DD-r2SCANH gives MgZn4SSe4 in I-4m2 (+2% uniaxial strain along [001], other dimensions held) a calculated direct band gap of 3.094 eV.
DD-r2SCANH gives Rb₄SeTe in P4/mmm a calculated direct band gap of 3.637 eV.
GGA-PBEsol predicts that GaAl3N4 in Amm2 (-1.5% biaxial strain in the (001) plane, other dimensions held) has a calculated direct band gap of 3.212 eV. As measured, GaAl3N4 (alloy, P63mc) has a band gap of 5.2 eV (film, doped, 295 K, photoluminescence).
HSE gives Hg₃Cd₄S₆Se in R3m (at a pressure of 1 GPa) a calculated direct band gap of 0.680 eV.
rMS-RPBEl gives wurtzite BeO (biaxially strained by +2% in the (101̄0) plane) a calculated direct band gap of 7.400 eV. Measurements on unstrained BeO (wurtzite, P63mc) find a band gap of 10.6 eV.
PBEsol+D3(BJ) gives Au2SiSe3 in Cmc21 a calculated direct band gap of 1.383 eV.
r2SCAN+D4 predicts that Ca₂MgSbBi in Cmc2₁ has a calculated direct band gap of 0.954 eV.
DSH+SOC predicts that CaZn4Se4Te in Imm2 has a calculated direct band gap of 2.308 eV.
GW (G0W0 from PBE) gives MgZnSe₂ (magnesium zinc selenide) in R3m (biaxially strained by -1.2% in the (0001) plane) a calculated direct band gap of 2.935 eV.
TPSSh gives cubic perovskite SrSiO₃ (at a pressure of 10 GPa) a calculated direct band gap of 5.508 eV.
HSE predicts that CdMgZnSSe2 in Cc (-0.75% uniaxial strain along [010]) has a calculated direct band gap of 2.702 eV.
PBEsol+U predicts that wurtzite-derived MoZn₃N₄ (biaxially strained by -3% in the (001) plane) has a calculated direct band gap of 2.650 eV.